DFT results

Crystal  Space group  System  Method  Remark  Result  experiment
β-gallium(II) sulfide  P63/mmc  -  PBE0  -  lattice parameter a 3.596 Å; unit-cell parameter c 17.323 Å  a = 3.586 Å (GaS type)
MnB4  P21/c  -  vdW-DF3-opt2  -  net magnetization 0.00 μ_B/atom  -
A15 Zr3Au  -  -  r2SCAN0  -  lattice parameter a 5.498 Å  a = 5.482 Å (A15)
In4Te3 (tetraindium tritelluride)  Pnnm  geometry optimized at the r²SCAN+rVV10 level  HISS  -  calculated E_g (direct) 0.61 eV  band gap 0.48 eV
yellow-phase cesium tin triiodide  -  -  SCAN  -  lattice parameter a 10.532 Å; lattice parameter b 4.758 Å; unit-cell parameter c 17.911 Å  a = 10.35, b = 4.763, c = 17.684 Å (300 K, X-ray diffraction, on the paper's own axes)
rock salt lithium fluoride  -  -  revPBE+D3  -  elastic constant C33 133 GPa; elastic constant C44 63.6 GPa; elastic constant C66 63.6 GPa  C44 64.9 GPa (NaCl structure, single crystal, adiabatic, extrapolated to 0 K)
CdSc2S4 thiospinel  -  -  r2SCAN+D4  -  lattice parameter a 10.738 Å  a = 10.726 Å (experimental value from ICSD)
alpha-manganese(II) sulfate  -  -  r2SCAN0  -  calculated band gap 7.35 eV  -
Zn2SiO4  R-3  -  r2SCAN+rVV10  -  lattice parameter a 13.901 Å; unit-cell parameter c 9.269 Å  a = 13.971, c = 9.334 Å (willemite)
cubic Laves phase ytterbium dialuminide  -  -  vdW-DF-cx  -  formation energy -0.45 eV per atom  -
Ca3Cr2Si3O12  Ia-3d  -  MS2  -  bulk modulus K 159 GPa  bulk modulus 164.2 GPa (polycrystal, 300 K, X-ray compression)
rock salt rubidium hydride  Fm-3m  -  HSE06+D3  -  calculated E_g (direct) 3.88 eV  optical gap 4.91 eV (at an unstated temperature, by optical transmission)
NH6AsO4 (ADA)  I-42d  -  HSEsol  of the electrons alone, at long wavelengths  index of refraction 1.54; birefringence 0.0801  refractive index 1.58 (single crystal, in the basal plane, approximate, visible)
chalcopyrite copper gallium telluride  -  -  HSE06+D3  -  formation energy -0.34 eV per atom  formation enthalpy -168.2 kJ/mol
Cd4P2I3  Pbca  -  r2SCAN+rVV10, corrected for spin-orbit coupling  -  calculated band gap 1.93 eV  -
rock-salt EuS  Fm-3m  -  LAK  -  net magnetization 3.50 μ_B/atom  saturation moment per atom 3.44 μB (rock-salt)